Computed values

[r2SCAN+rVV10] BaPt2P3 in P21/c: atomic volume = 22.4 Å^3/atom
[r2SCAN+rVV10] Na4FeO4 (sodium ferrate(IV)) in P-1, #2: largest local moment = 2.83 μB, net magnetization = 0.00 T, energy of the lowest non-ferromagnetic order relative to the ferromagnetic state = -8 meV per magnetic atom; vs experiment: ordered moment = 3.36 μB (for Fe, 2 K, neutron powder diffraction)
[DFT-HSE06] Bi2(SeO4)(TeO3)2 in C2/c, #15: calculated Eg (direct) = 4.97 eV
[the study of a defect (r2SCAN, against HSE06's band edges)] CuHg2BSe4 in I-4, #82, hydrogen interstitial defect: defect formation energy at mid-gap under the most favorable growth conditions = 1.21 eV
[PET-MAD, on structures that it relaxed and DFT didn't] (1 1 2)-oriented RhCu3 surface in I4/mmm, #139 (remark: on (112), next to Cu and Rh): H2O dissociation final-state energy EFS (adjacent fragments, ML potential energies and geometries) = -0.67 eV
[DFT-HSE06] AgGaTeSe in I212121: calculated Eg (direct) = 1.33 eV, calculated band gap with SOC = 1.15 eV
[DFT-r2SCAN] Sc2CuGa3 in Pmm2, #25: bulk modulus B = 96 GPa
[DFT-r2SCAN] Nb3AlC in Cmcm, #63, chlorine interstitial defect (remark: with one C atom pushed out of its site, with the framework broken): single-atom chlorine binding energy in the host = -3.46 eV
[DFT-r2SCAN] Zr8Nb7InC16 in P-1, #2: enthalpy of formation = -0.69 eV per atom
[the study of a defect (r2SCAN, along one configuration coordinate)] SnS2 (tin disulfide) in Fd-3m, #227, antimony substitutional on tin: full width at half height of the defect luminescence band at 300 K = 0.38 eV, defect Huang-Rhys factor S = 14.1
[DFT-r2SCAN] HfIr3B4 in P63/m: bulk modulus B = 279 GPa
[DFT-r2SCAN] L10 CuAu in P4/mmm: shear modulus = 31 GPa, modulus of elasticity in tension = 86 GPa; vs experiment: CuAu (fcc, Fm-3m): Young's modulus = 102.97 GPa (polycrystal)
[DFT-r2SCAN] hcp zinc in P63/mmc, #194: net magnetization = 0.00 Bohr magnetons per atom
[DFT-r2SCAN] TiMn2Al5 in I4/mmm: atomic volume = 14.5 Å^3/atom
[HSE06 with spin-orbit coupling] Ag2Ga2TeSe3 in C2, #5: calculated band gap = 1.22 eV
[r2SCAN+rVV10] Ge3Te2Se in P3m1, #156: net magnetization = 0.00 Bohr magnetons per atom
[DFT-r2SCAN] ZrMn6Sn6 in P6/mmm, #191: mass per unit volume = 7.69 g cm⁻³, energy above the convex hull of competing phases = 7 meV/atom, E_coh per atom = 3.57 eV per atom, electronic density of states at the Fermi level N(EF) = 0.75 per eV per atom
[DFT-r2SCAN] (2 1 1)-oriented AuCu3-type YIn3 surface in Pm-3m, #221: specific surface energy = 0.83 J/m2
[DFT-r2SCAN] La17LuSc6O36 in P1, (001) surface (remark: may be polar): specific surface energy = 1.22 J/m2
[DFT-r2SCAN] Cu5As2 in Ibam, (011) surface (remark: perhaps lowered by a distortion): specific surface energy = 0.60 J/m2
[DFT-r2SCAN] Sc2GaTe in C2/m: enthalpy of formation = -0.85 eV per atom
[r2SCAN+rVV10] PdAu7 in Fm-3m, (110) surface: specific surface energy = 1.51 J/m2
[DFT-PBEsol] VCr in Pm-3m: calculated band gap = 0.00 eV
[rev-vdW-DF2] SbSiTe3 in R-3: enthalpy of formation = -0.10 eV per atom
[DFT-r2SCAN] Ho3Pt2Ga9 in Immm, #71: shear modulus = 60 GPa, modulus of elasticity in tension = 149 GPa
[DFT-PBEsol] Ti2GeN in P63/mmc, #194: net magnetization = 0.00 Bohr magnetons per atom
[r2SCAN+rVV10] NaErS2 in I41/amd, #141: bulk modulus B = 62 GPa
[DFT-r2SCAN] Er5P4Se in Immm, #71: enthalpy of formation = -1.96 eV per atom
[DFT-HSE06] CaCd7O8 in P-6m2: atomic volume = 15.4 Å^3/atom
[G0W0 from r2SCAN (with r2SCAN's spin-orbit coupling added)] rhombohedral BiAlO3 in R3c: calculated minimum direct band gap (G0W0+SOC) = 3.88 eV, calculated difference between the direct and fundamental band gaps (G0W0+SOC) = 0.12 eV
[r2SCAN+rVV10] Mg3Rh2Cu in Cmmm: atomic volume = 14.6 Å^3/atom
[r2SCANh] Ga15Mo8BO48 in Fmm2, #42: atomic volume = 10.2 Å^3/atom